Task: estimate the r2SCAN meta-GGA result for BaNi2Al (space group Pmmn, No. 59).
Answer: mean Bader basin volume (Ba) 29.4 Å³, mean Bader basin volume (Ni) 21.7 Å³ and mean Bader basin volume (Al) 12.4 Å³

Task: estimate the r2SCAN meta-GGA result for La2Mn3Cu9As7 (space group P-6, No. 174).
Answer: log moment slope with log volume 0.31 and hydrostatic bulk modulus 101 GPa

Task: estimate the r2SCAN meta-GGA result for Ca2RuIr3Si4 (space group P-4m2, No. 115).
Answer: resistivity times mean free path along worst axis 29.3 ×10⁻¹⁶ Ω m²

Q: What does r2SCAN+rVV10 give for K2SrPaSe4 (space group P2/m, No. 10)?
A: The energy of formation is -1.8 eV/atom.

Q: What does r2SCAN+U give for Rb2Pu3OsO12 (space group P-1, No. 2)?
A: The mean Bader basin volume (Rb) is 26.2 Å³, the mean Bader basin volume (Pu) is 15.2 Å³, the mean Bader basin volume (Os) is 9.5 Å³ and the mean Bader basin volume (O) is 14.3 Å³.

Q: What does r2SCAN meta-GGA give for Ti5ZnAl4 (space group P4/mmm, No. 123)?
A: The nearest neighbours (Ti–Zn) is 2.79 Å, the nearest neighbours (Al–Al) is 2.81 Å and the nearest neighbours (Ti–Ti) is 2.81 Å.

Q: What does r2SCAN meta-GGA give for MnNiPd6 (space group P4/mmm, No. 123)?
A: The quadrupole coupling size (Ni) is 18.8 MHz and the highest NQR line (Ni) is 9.40 MHz.

Q: What does r2SCAN meta-GGA give for Co5Ni4 (space group I4/mmm, No. 139)?
A: The shear modulus is 100 GPa, the Young's modulus is 261 GPa, the Poisson ratio is 0.31, the density is 9.22 g/cm³, the hydrostatic bulk modulus is 224 GPa and the universal anisotropy index is 1.8.

Task: estimate the r2SCAN+U result for Tl2PbNpCl8 (space group P2/m, No. 10).
Answer: mean Bader charge (Tl) 0.78 e, mean Bader charge (Pb) 1.37 e, mean Bader charge (Np) 2.36 e and mean Bader charge (Cl) -0.66 e

Q: What does r2SCAN+U give for NaBa3MoO6 (space group C2/c, No. 15)?
A: The hole mass (at 13° from a) is 7.1 m_e, the hole mass (at 13° from the normal to the ab plane) is 9.1 m_e and the hole mass (along b) is 12 m_e.

Q: What does r2SCAN meta-GGA give for Sc6FeAg2 (space group Amm2, No. 38)?
A: The volume is 21 Å³/atom.

Q: What does r2SCAN meta-GGA give for Ti2MoNi9 (space group P4/mmm)?
A: The plasma frequency is 2.31 eV, the rms Fermi velocity is 1.93 ×10⁵ m/s, the resistivity times mean free path is 22.6 ×10⁻¹⁶ Ω m², the lowest plasma frequency is 1.37 eV, the highest plasma frequency is 2.65 eV and the resistivity times mean free path along best axis is 17.6 ×10⁻¹⁶ Ω m².

Task: estimate the r2SCAN meta-GGA result for CsPb(HF2)3 (space group R-3).
Answer: mean electron mass 1.50 m_e

Task: estimate the r2SCAN+rVV10 result for C7H12O4 (space group C2, No. 5).
Answer: volume 8 Å³/atom
In experiments on C7H12O4 (C2), the volume is 8.67 Å³/atom (173 K, diffraction).

Q: What does r2SCAN meta-GGA give for Ta4NiPt (space group P4/mcc, No. 124) (remark: metallic, and in good metals electrons carry most of the heat)?
A: The bulk over shear modulus is 2.29, the longitudinal sound speed is 4.82 km/s, the transverse sound speed is 2.53 km/s, the mean sound speed is 2.83 km/s, the Debye temperature is 331 K and the minimum lattice thermal conductivity is 0.85 W/(m K).

Task: estimate the r2SCAN meta-GGA result for Y3Rh7Cu2 (space group R-3m, No. 166).
Answer: shear modulus 57.3 GPa, Young's modulus 155 GPa, Poisson ratio 0.35, density 9.24 g/cm³, hydrostatic bulk modulus 169 GPa and universal anisotropy index 0.91

Q: What does r2SCAN meta-GGA give for MnNi2Pd6 (space group C2/m, No. 12) (remark: metallic, and in good metals electrons carry most of the heat)?
A: The bulk over shear modulus is 2.56, the longitudinal sound speed is 4.90 km/s, the transverse sound speed is 2.48 km/s, the mean sound speed is 2.78 km/s, the Debye temperature is 343 K and the minimum lattice thermal conductivity is 0.94 W/(m K).

Q: What does HSE06 hybrid DFT give for Y6SnGe2Te3 (space group C2/m, No. 12)?
A: The computed band gap is 0.0 eV.

Q: What does HSE06 hybrid DFT give for Os2NBr8 (space group P-1, No. 2)?
A: The sizes of the largest moments within atomic spheres (Os) is 0.44 μB, the sizes of the largest moments within atomic spheres (Br) is 0.15 μB and the sizes of the largest moments within atomic spheres (N) is 0.15 μB.

Q: What does r2SCAN meta-GGA give for MgHfRhPt (space group F-43m)?
A: The plasma frequency is 6.09 eV, the rms Fermi velocity is 6.27 ×10⁵ m/s and the resistivity times mean free path is 8.81 ×10⁻¹⁶ Ω m².

Q: What does r2SCAN+rVV10 give for K3Pb2NpTe6 (space group C2/m, No. 12)?
A: The mean Bader charge (K) is 0.79 e, the mean Bader charge (Pb) is 0.79 e, the mean Bader charge (Np) is 1.72 e and the mean Bader charge (Te) is -0.94 e.

Q: What does r2SCAN+rVV10 give for C10H20N6NiO8S2 (space group P-1, No. 2)?
A: The electron density of states mass is 8.9 m_e, the effective density of conduction states at 300 K is 6.7e+20 per cm³, the distance to the next conduction band is 1.69 eV, the hole mass is 12 m_e, the hole density of states mass is 13 m_e and the effective density of valence states at 300 K is 1.2e+21 per cm³.

Task: estimate the r2SCAN meta-GGA result for Sc6Ir7Ga16 (space group Fm-3m, No. 225).
Answer: bulk modulus 145 GPa

Task: estimate the r2SCAN meta-GGA result for Ca2Rh2ZnAl (space group Ibam).
Answer: reflectance (450 nm) 56 %, reflectance (550 nm) 57 %, reflectance (633 nm) 60 % and reflectance (650 nm) 61 %

Q: What does r2SCAN+rVV10 give for C6H8Br2O2S (space group P-1, No. 2)?
A: The volume is 12 Å³/atom.
When it is measured, the volume is 12.26 Å³/atom (100 K, diffraction).

Task: estimate the r2SCAN meta-GGA result for CaNbO3 (space group R3c, No. 161).
Answer: mean Bader charge (Ca) 1.61 e, mean Bader charge (Nb) 2.48 e and mean Bader charge (O) -1.36 e

Q: What does r2SCAN meta-GGA give for Zr3RuIr2 (space group Cmmm, No. 65)?
A: The states at the Fermi level per eV per atom of its element (Zr 4d) is 0.66, the states at the Fermi level per eV per atom of its element (Ru 4d) is 0.65 and the states at the Fermi level per eV per atom of its element (Ir 5d) is 0.48.

Q: What does r2SCAN+U+rVV10 give for K2AgVCl6 (space group C2/m, No. 12)?
A: The electron mass (along b) is 2.8 m_e and the electron mass (along a) is 37 m_e.

Q: What does r2SCAN meta-GGA give for HfRuPtCu (space group Pmmm, No. 47)?
A: The interband ε2 (0.5 eV) is 44, the interband ε2 (0.75 eV) is 24, the interband ε2 (1 eV) is 22, the interband ε2 (1.25 eV) is 24, the interband ε2 (1.5 eV) is 23 and the interband ε2 (2 eV) is 29.

Q: What does r2SCAN+rVV10 give for TaSb (space group P4/nmm)?
A: The colour CIELAB (L*) is 79, the colour CIELAB (a*) is -3, the colour CIELAB (b*) is 3 and the colour CIELAB (C*) is 4.

Task: estimate the r2SCAN meta-GGA result for the 121Sb Mössbauer spectrum of Pd9Al2Sb (space group P4/mmm).
Answer: isomer shift against InSb (Sb) 0.23 mm/s, quadrupole coupling (Sb) -1.83 mm/s, field gradient Vzz (Sb) 4.18 ×10²¹ V/m² and field gradient's asymmetry (Sb) 0.00

Task: estimate the r2SCAN meta-GGA result for SrAu4Sb (space group F-43m, No. 216).
Answer: states at the Fermi level 0.36 per eV per atom